Simulation summary

r2SCAN+U+rVV10 gives orthorhombic VO[BO2F(OH)] (space group P212121) a calculated Eg of 2.7 eV.
r2SCAN meta-GGA gives Th3AsN3 (space group R-3) a calculated Eg of 0.6 eV.
HSE06 hybrid DFT gives cubic CaPbCu6Al8O24 (space group Pm-3) a calculated Eg of 1.7 eV.
HSE06 hybrid DFT gives tetragonal La2ZnO4 (space group I4/mmm) a calculated Eg of 2.1 eV.
HSE06 hybrid DFT gives orthorhombic Dy3InSe6 (space group Pnnm) (remark: 4f levels left out) a calculated Eg of 1.4 eV.
r2SCAN+rVV10 predicts that orthorhombic K16Sr2Mg9NF35 (space group Imm2) has a calculated Eg of 2.2 eV.
HSE06 hybrid DFT predicts that tetragonal ordered Mg0.25Cd0.25Zn0.5Te (space group I-4) has a calculated Eg of 2.3 eV.
r2SCANh predicts that monoclinic Y8SnTa3O21 (space group C2) has a calculated Eg of 2.5 eV.
r2SCAN meta-GGA gives monoclinic Cu2CdGeTeS3 (space group Cm) a calculated Eg of 0.5 eV.
HSE06 hybrid DFT gives orthorhombic Ba16HgPt7O24 (space group Cmmm) a calculated Eg of 1.2 eV.
an optimally tuned hybrid with spin-orbit coupling gives cubic Sr6HfO8 (space group Fm-3m) a calculated Eg of 6.2 eV.
HSE06 hybrid DFT gives MgZn2BeTe4 (space group I-4) a calculated Eg of 2.8 eV.
G0W0 with spin-orbit coupling predicts that rhombohedral Mg4PoSe3 (space group R3m) has a calculated Eg of 1.6 eV.
r2SCAN meta-GGA gives Hf3GeO8 (space group P-43m) a calculated Eg of 4.9 eV.
r2SCAN+rVV10 gives In32GeBi30Te (space group Cm) a calculated Eg of 0.0 eV.
DD-RSH-CAM with spin-orbit coupling gives WSeS (space group P-3m1) a calculated Eg of 1.4 eV. When WSeS (P3m1) is measured, the optical gap is 1.89 eV (film, 1 layer, 4 K, reflectance contrast and photoluminescence).
HSE06 hybrid DFT gives orthorhombic Bi2SeS2 (space group Pnma) a calculated Eg of 1.9 eV.
r2SCAN meta-GGA gives cubic CaNi4In (space group F-43m) a calculated Eg of 0.0 eV.
r2SCAN meta-GGA predicts that monoclinic LaTaO4 (space group P21/c) has a calculated Eg of 4.3 eV.
HSE06 hybrid DFT predicts that Rb2SiBr4 (space group P21/m) has a calculated Eg of 4.1 eV.
HSE06 hybrid DFT gives tetragonal ZnSO4 (space group I-4) a calculated Eg of 6.7 eV.
GW (G₀W₀@r2SCAN) gives Li3InV2O8 (space group P4332) a calculated Eg of 5.2 eV.
DD-r2SCANH with spin-orbit coupling gives monoclinic NaGaH3 (space group P21/c) a calculated Eg of 5.2 eV.
HSE06 hybrid DFT gives monoclinic Cd3Zn7Al4Se15 (space group Cm) a calculated Eg of 2.7 eV.
HSE06 with spin-orbit coupling predicts that trigonal B4AsP3 (space group P3m1) has a calculated Eg of 1.4 eV.
HSE06 hybrid DFT predicts that tetragonal Y2O(SeO3)2 (space group I4/m) has a calculated Eg of 5.3 eV.
HSE06 hybrid DFT predicts that triclinic La5Al3Ti3O18 (space group P-1) has a calculated Eg of 4.3 eV.
r2SCAN meta-GGA gives hexagonal AuMo2CO2 (space group P-6m2) a calculated Eg of 0.0 eV.
HSE06 hybrid DFT gives orthorhombic GaAsSe (space group Pnma) a calculated Eg of 2.0 eV.
r2SCAN meta-GGA predicts that Be3WN4 (space group P63mc) has a calculated Eg of 3.5 eV.
r2SCAN meta-GGA predicts that B33 HfPt has a calculated Eg of 0.0 eV.
HSE06 hybrid DFT predicts that triclinic MgMo3S4 (space group P1) has a calculated Eg of 1.9 eV.